## GeBr4 (space group C2/c, No. 15), at a pressure of 8 GPa
EV93 results
calculated smallest direct gap: 3.135 eV

## CaPtS3 (space group P6_3/mmc, No. 194)
DFT-HSE06 results
calculated smallest direct gap: 1.434 eV

## NbVO5 (space group P4/nmm, No. 129), +1% [001] uniaxial strain
GW (G₀W₀@r2SCAN) results
calculated smallest direct gap: 3.246 eV

## Te2SbAsCl2 (space group Cm)
PBEsol+D3(BJ) results
calculated smallest direct gap: 0.694 eV

## ordered Sr2Sn0.75Ge0.25P2 (space group P1, No. 1), lattice parameters set to Ba8Sn3GeP8 values
AK13 results
calculated smallest direct gap: 1.140 eV

## Mg2GeO4 (space group I-42d, No. 122), (001) plane strained biaxially by +3%, remaining dimensions unchanged
DD-r2SCANH results
calculated smallest direct gap: 6.654 eV
experimental value: Mg2GeO4 (spinel, Fd-3m): optical gap 5.1 eV (film, spectroscopic ellipsometry)

## NaAlSiS4 (space group I-4, No. 82), lattice parameters set to AgAlSiS4 values
DD-RSH-CAM results
calculated smallest direct gap: 5.835 eV

## ZrSn2O6 (space group P-31m, No. 162)
DFT (LDA) results
calculated smallest direct gap: 3.108 eV

## CSe2 (space group Cmce, No. 64), at a pressure of 1.5 GPa
DD-r2SCANH results
calculated smallest direct gap: 2.896 eV

## LaAu2GaO4 (space group C2/m), on the lattice of LaAu2AlO4
GW (G₀W₀@r2SCAN) results
calculated smallest direct gap: 2.269 eV

## AuAlBrI3 (space group P1, No. 1)
rVV10 results
calculated smallest direct gap: 2.168 eV

## ullmannite-type IrBiSe, +0.8% [111] uniaxial strain
DFT-HSE06 results
calculated smallest direct gap: 1.628 eV
E(ε) − E(0): 0.715 meV per atom
uniaxial tensile stress (negative in compression): 1.452 GPa

## Na2ZnBr2I2 (space group P1, No. 1)
DFT-r2SCAN results
calculated smallest direct gap: 3.963 eV

## R-Nb2O5, (100) plane strained biaxially by +1.5%, remaining dimensions unchanged
DD-r2SCANH results
calculated smallest direct gap: 5.378 eV
experimental value: unstrained Nb2O5 (orthorhombic, Pbam): band gap 3.5 eV

## HfPtSSe3 (space group Pm, No. 6)
r2SCAN+D3(BJ) results
calculated smallest direct gap: 0.787 eV

## NaCaLuH6 (space group P-6, No. 174), ε_biax = -0.8% in the (11-20) plane
DFT-HSE06 results
calculated smallest direct gap: 4.773 eV
E(ε) − E(0): 0.676 meV per atom
mean in-plane stress (negative in compression): -1.012 GPa

## Sc2Zn2O5 (space group P-3m1, No. 164)
GW (G₀W₀@PBE) results
calculated smallest direct gap: 3.874 eV

## ZnAl2SnN4 (space group Pm, No. 6)
HSE06@PBE results
calculated smallest direct gap: 2.205 eV

## Cs3PoF (space group Pm-3m, No. 221)
DFT-HSE06 results
calculated smallest direct gap: 2.426 eV
directional harmonic mean hole mass ⟨1/m_h*⟩⁻¹: 0.560 m₀

## CdHgSeTe (space group Pmm2)
DFT-r2SCAN results
remark: doubtful: the gap is so narrow that the bands may be crossed or inverted
calculated smallest direct gap: 0.086 eV

## delta-GaSe (space group P6_3mc, No. 186), +3% shear, axes [1-100] and [11-20]
GAM results
calculated smallest direct gap: 1.089 eV
experimental value: GaSe (P63mc): band gap 2.3 eV (film, 3 layers, 77 K, scanning tunnelling spectroscopy)

## ordered Cd0.6Zn0.4S0.2Te0.8 (space group Cm, No. 8)
HSE12s results
calculated smallest direct gap: 1.671 eV

## CIN (space group R3m), at 2 GPa
DFT (LDA) results
calculated smallest direct gap: 3.731 eV

## wurtzite MgTe
M06 results
calculated smallest direct gap: 4.113 eV
experimental value: band gap 3.49 eV (β, wurtzite, direct)

## ordered Ba0.5Sr0.5Cl2 (space group P4/mmm, No. 123), ε_biax = +0.8% in the (110) plane
PBE0 results
calculated smallest direct gap: 7.152 eV

## Li10SiP2Se12 (space group P4_2mc, No. 105), -1% [100] uniaxial strain
HISS results
calculated smallest direct gap: 2.970 eV

## Al3Si5N9O (space group Pbcm, No. 57)
DFT-HSE06 results
calculated smallest direct gap: 2.988 eV

## Ba2MgP2 (space group Cmc21)
SCAN0 results
calculated smallest direct gap: 2.678 eV

## TlPtAsO6 (space group P312)
DFT-HSE06 results
calculated smallest direct gap: 2.010 eV

## C8H7PO2 (space group P2_1, No. 4)
DFT (LDA) results
calculated smallest direct gap: 2.419 eV

## ZrMo2O8 (space group P-3m1, No. 164), at a pressure of 1.5 GPa
DFT-HSE06 results
calculated smallest direct gap: 4.570 eV

## MgCdZn2Te4 (space group P3m1)
HSE12 results
calculated smallest direct gap: 2.326 eV